Simulation summary

Formula	Symmetry	Functional	Atomic volume [Å^3/atom]	experiment
MgAs2O6	P-31m	r2SCAN+rVV10	10	-
YPd2In	Fm-3m, No. 225	DFT-PBEsol	19	-
Sr2Cu2ZrS5	C2/m, No. 12	DFT-r2SCAN	21	-
BaSr2In6O12	P-6, No. 174	DFT-HSE06	14	-
ZnPo	F-43m	r2SCAN+rVV10	31	volume 31.39 Å³/atom (diffraction)
MnCo3Ga4	P4/mmm, No. 123	DFT-r2SCAN	12	-
Zn15NbO16	Cm	DFT-r2SCAN	12	-
Ag3GeP7	P2_1/m, No. 11	DFT-r2SCAN	19	-
Ba6CaHf(BO3)6	R-3, No. 148	DFT-r2SCAN	14	-
CaPtSi2	Cmcm	DFT-r2SCAN	19	-
Fe2P2O7	P21/c	r2SCAN+U	11	volume 10.37 Å³/atom (296 K, diffraction)
Ba4Au7SbF32	P1, No. 1	DFT-r2SCAN	17	-